DFT results

compound & symmetry & functional & result & experiment \\
\hline
BaAg2SiTe2Se2 & C2 & r2SCAN+rVV10 & formation energy -0.76 eV/atom & - \\
C$_{32}$H$_{30}$N$_4$O$_4$ & P-1, no. 2 & r2SCAN+rVV10 & electron density of states mass 12 m_e; effective density of conduction states at 300 K 1e+21 per cm³; distance to the next conduction band 0.00 eV; hole mass 34 m_e; hole density of states mass 12 m_e; effective density of valence states at 300 K 1e+21 per cm³ & - \\
Sc$_2$Pt$_2$Al$_3$Ge & Cm, no. 8 & DFT-r2SCAN & nearest neighbours (Pt–Al) 2.49 Å; nearest neighbours (Pt–Ge) 2.57 Å; nearest neighbours (Sc–Pt) 2.74 Å & - \\
Cu$_2$O(SO$_4$) & Pnnm, no. 58 & r2SCAN shifted to the HSE06 gap & onset of direct absorption at 1 per μm 3.03 eV; computed onset above band gap 0.17 eV; onset of direct absorption at 10 per μm 3.13 eV; direct absorption at 589 nm 0.00 per μm; efficiency of an ideal solar cell 0.5 μm thick by direct absorption 4.4 % & - \\
BaNi$_3$Si$_2$ & C2/m, no. 12 & DFT-r2SCAN & width of hyperbolic range 0.00 eV; mean interband ε2 from 800 to 2500 nm 34 & - \\
Ca$_8$Cu$_3$In$_4$N$_5$ & Immm, no. 71 & DFT-HSE06 & computed band gap with spin-orbit coupling 0.00 eV & - \\
La$_4$ZnAl$_2$ & R-3m, no. 166 & DFT-r2SCAN & field gradient Vzz (Zn) -0.43 ×10²¹ V/m²; field gradient's asymmetry (Zn) 0.00; quadrupole coupling size (Zn) 1.28 MHz; highest NQR line (Zn) 0.384 MHz; field gradient Vzz (Al) -0.04 ×10²¹ V/m²; field gradient's asymmetry (Al) 0.00 & - \\
Sn$_2$(OH)$_2$Cl$_6$·5H$_2$O & C2/c, no. 15 & r2SCAN + spin-orbit coupling & valence spin splitting 0.00 meV; valence spin splitting coefficient α 0.00 eV Å; conduction spin splitting 0.00 meV; conduction spin splitting coefficient α 0.00 eV Å & - \\
La$_4$Cu$_4$O$_4$Se$_3$S & P4mm, no. 99 & r2SCAN shifted to the HSE06 gap & onset of direct absorption at 1 per μm 2.91 eV; computed onset above band gap 0.14 eV; onset of direct absorption at 10 per μm 3.42 eV; direct absorption at 589 nm 0.00 per μm; efficiency of an ideal solar cell 0.5 μm thick by direct absorption 5.7 % & - \\
NiCm$_6$Si$_2$S$_{14}$ & P3, no. 143 & DFT-r2SCAN & energy above hull 0.0 meV/atom; cohesive energy 5.15 eV/atom; density 6.86 g/cm³; net moment 0.00 μB per formula unit; formation energy with spin-orbit coupling -1.742 eV/atom & - \\
Zn4InGa & F-43m & DFT-r2SCAN & reflectance (450 nm) 91 %; reflectance (550 nm) 92 %; reflectance (633 nm) 92 %; reflectance (650 nm) 92 % & - \\
rock-salt MnTe & Fm-3m & r2SCAN+rVV10 & shear modulus 35.5 GPa; Young's modulus 88.4 GPa; Poisson ratio 0.25; density 6.24 g/cm³; hydrostatic bulk modulus 58.2 GPa; universal anisotropy index 0.16 & MnTe (F-43m): Young's modulus 34 GPa (film, nanoindentation on the); MnTe (P63/mmc): bulk modulus 54 GPa; MnTe (hexagonal, P63/mmc): density 6 g/cm³ (298 K) \\
Mg2MnF6 & P-31m & DFT-HSE06 & sizes of the largest moments within atomic spheres (Mn) 4.33 μB & - \\
C8H5F3N2O & P-1 & r2SCAN+rVV10 & mean Bader charge (C) 0.62 e; mean Bader charge (H) 0.18 e; mean Bader charge (O) -1.23 e; mean Bader charge (N) -1.31 e; mean Bader charge (F) -0.67 e & - \\
NpH$_2$Br & R-3m, no. 166 & r2SCAN+rVV10 & electron mass (in the ab plane) 7.1 m_e; electron mass (along c) 18 m_e & - \\
MoMn2GaN & P4/mmm & DFT-r2SCAN & field gradient Vzz (N) -1.94 ×10²¹ V/m²; field gradient's asymmetry (N) 0.44; quadrupole coupling size (N) 0.961 MHz; highest NQR line (N) 0.828 MHz & - \\
monoclinic AsBr3Zn3 & Pm & r2SCAN+rVV10 & distance to the next valence band 0.58 eV & - \\
Y$_2$MgCBi & P4/mmm, no. 123 & DFT-r2SCAN & volume 21.9 Å³/atom & - \\
YScAu$_4$ & P4/mmm, no. 123 & DFT-r2SCAN & states at Fermi level with spin-orbit coupling 0.35 per eV per atom & - \\
VOBrCl & C2 & r2SCAN+U+rVV10 & formation energy -1.62 eV/atom & - \\
CsLiMgS2 & I-4m2 & r2SCAN+rVV10 & bulk modulus 31 GPa & - \\
Ba$_3$CrN$_3$ & Cmcm, no. 63 & DFT-r2SCAN & resistivity times mean free path along worst axis 75.1 ×10⁻¹⁶ Ω m² & - \\
AgMgRhCl$_6$ & P-31c, no. 163 & DFT-r2SCAN & volume 22.1 Å³/atom & - \\
LaNCl$_3$ & P-1, no. 2 & r2SCAN+rVV10 & hole mass (along a) 13 m_e; hole mass (at 15° from b) 15 m_e & - \\